Calculated properties

CoNbO₄ (C2/m, #12)
functional: HSE06 hybrid DFT
computed band gap: 3.37 eV

Lu₂CdO₄ (Fd3̄m, #227)
functional: HSE06 hybrid DFT
computed band gap: 3.83 eV

SrSeO4 (I41/a)
functional: HSE06 hybrid DFT
computed band gap: 5.92 eV

Bi₂Si₃O₉ (P6₃/m, #176)
functional: HSE06 hybrid DFT
computed band gap: 5.09 eV

Mg₃P₂ (magnesium phosphide) (P4₂/nmc, #137)
functional: HSE06 hybrid DFT
computed band gap: 2.10 eV
experimental value: Mg3P2 (Ia-3): band gap = 1.6 eV (approximate value)

Al₃BN₄ (Cm, #8)
functional: GW (G0W0@r2SCAN)
computed band gap: 5.98 eV

K₃GaO₃ (C2/m, #12)
functional: r2SCAN meta-GGA
computed band gap: 3.33 eV

orthorhombic silver sulfate (Fddd, #70)
functional: r2SCANh
computed band gap: 2.68 eV
experimental value: optical gap = 3.86 eV (at room temperature, by diffuse reflectance, on a polycrystalline sample)